{"formula": "Ag-Cu-Al compound Ag2CuAl", "sg": "P3m1", "xc": "DFT (PBEsol)", "ΔHf [eV per atom]": 0.0}
{"formula": "CuAu-I Ga0.5Al0.5As", "case": "+2.4% (110) biaxial strain", "xc": "DFT (PBEsol)", "strain along the (110) plane normal [%]": -2.397}
{"formula": "3C-SiC", "sg": "F-43m", "xc": "DFT (PBEsol)", "ΔHf [eV per atom]": -0.3, "measured": "formation enthalpy = -65.3 kJ/mol (β, cubic, 298 K)"}
{"formula": "HfVMoC2", "sg": "R3m", "case": "on the lattice of TiVMoC2", "xc": "DFT (PBEsol)", "ρab (phonon-limited, 300 K) [uOhm cm]": 18.10, "phonon-limited resistivity along the c axis at 300 K [uOhm cm]": 18.81, "λep": 0.341, "mean free path le of conduction electrons at 300 K [nm]": 8.940}
{"formula": "B1 LiF", "xc": "DFT (PBEsol)", "G_VRH [GPa]": 52.35, "VRH-averaged elastic modulus E [GPa]": 126.7, "c11 [GPa]": 127.0, "c12 [GPa]": 45.60, "c44 [GPa]": 61.97, "measured": "shear modulus = 48.9 GPa (298 K, Hill average of single-crystal elastic constants, ultrasonic), Young's modulus = 116 GPa (cubic, polycrystal, 293 K, isotropic average from single-crystal data), C11 = 111 GPa (rock-salt, single crystal, 293 K), C12 = 42 GPa (single crystal, 300 K), C44 = 62.8 GPa (cubic, single crystal, 298 K)"}
{"formula": "alpha-CsCl", "sg": "Pm-3m", "xc": "DFT (PBEsol)", "incompressibility [GPa]": 19, "measured": "bulk modulus = 18.2 GPa (CsCl type, 300 K, adiabatic)"}
{"formula": "HAlO2", "sg": "Pmn21", "case": "biaxially strained by +3% in the (001) plane, cell otherwise fixed", "xc": "r2SCAN+rVV10", "average electron effective mass [m_e]": 0.38}
{"formula": "cubic ZnSe", "case": "+1% (111) biaxial strain", "xc": "Stillinger-Weber (force field)", "energy relative to the unstrained structure [meV/atom]": 1.605, "average of the two in-plane principal stresses (tension taken as positive) [GPa]": 1.144}
{"formula": "Ti-Ta-Ir compound TiTaIr2", "sg": "P4/mmm", "xc": "DFT (PBEsol)", "ΔHf [eV per atom]": -0.7}
{"formula": "L12 LaPd3", "xc": "optB88-vdW", "ΔHf [eV per atom]": -0.8}
{"formula": "WC-type NbN", "case": "pressure: 1.5 GPa", "xc": "DFT (r2SCAN)", "V/N [A^3/atom]": 11, "measured": "NbN (P-6m2) at ambient pressure: volume = 10.44 Å³/atom (diffraction)"}
{"formula": "iron pyrite (FeS2)", "case": "pressure: 20 GPa", "xc": "DFT (PBEsol)", "V/N [A^3/atom]": 12, "measured": "FeS2 (Pa-3) at ambient pressure: volume = 13.25 Å³/atom (diffraction)"}
{"formula": "AlB2-type NbB2", "sg": "P6/mmm", "case": "-1% [0001] uniaxial strain", "xc": "rev-vdW-DF2", "electronic density of states near the Fermi level (within about 0.2 eV) [states/eV per atom]": 0.340, "mean Fermi velocity ⟨vF⟩ [10⁵ m/s]": 8.204, "energy relative to the unstrained structure [meV/atom]": 1.030, "uniaxial normal stress (compression negative) [GPa]": -3.513}
{"formula": "TiNbCN", "sg": "P4/mmm", "xc": "DFT (PBEsol)", "ΔHf [eV per atom]": -1.2}
{"formula": "cubic ZrC", "case": "-1.5% [110] uniaxial strain", "xc": "DFT (PBEsol)", "computed band gap [eV]": 0.0}
{"formula": "Ga2AlNAs2", "sg": "I-4m2", "case": "+1% (001) biaxial strain", "xc": "DFT (PBE)", "V/N [A^3/atom]": 19}
{"formula": "θ-TaN", "sg": "P-6m2", "case": "pressure: 3 GPa", "xc": "DFT (PBE)", "electronic density of states near the Fermi level (within about 0.2 eV) [states/eV per atom]": 0.034}
{"formula": "rock-salt TiC", "case": "-0.5% [111] uniaxial strain", "xc": "DFT (PBEsol)", "V/N [A^3/atom]": 10, "measured": "unstrained TiC (Fm-3m): volume = 10.13 Å³/atom (diffraction)"}
{"formula": "ZnSiN2", "sg": "R3m", "case": "biaxially strained by -4.5% in the (0001) plane, cell otherwise fixed", "xc": "DFT (PBE)", "computed band gap [eV]": 0.8}
{"formula": "AlB2-type TaB2", "xc": "rSCAN", "electronic density of states near the Fermi level (within about 0.2 eV) [states/eV per atom]": 0.322, "mean Fermi velocity ⟨vF⟩ [10⁵ m/s]": 9.059}
{"formula": "WSiC2", "sg": "P3m1", "xc": "DFT (r2SCAN)", "incompressibility [GPa]": 235}
{"formula": "Si2CSn", "sg": "Fmm2", "case": "-1% [001] uniaxial strain", "xc": "DFT (PBEsol)", "V/N [A^3/atom]": 18}
{"formula": "rock-salt CsH", "xc": "PET-OMAD-S (machine-learned potential)", "incompressibility [GPa]": 9, "measured": "bulk modulus = 7.6 GPa (X-ray diffraction)"}
{"formula": "potassium lithium sulfide (KLiS)", "sg": "P4/nmm", "xc": "hybrid DFT (HSE06)", "computed minimum direct energy gap [eV]": 4.282}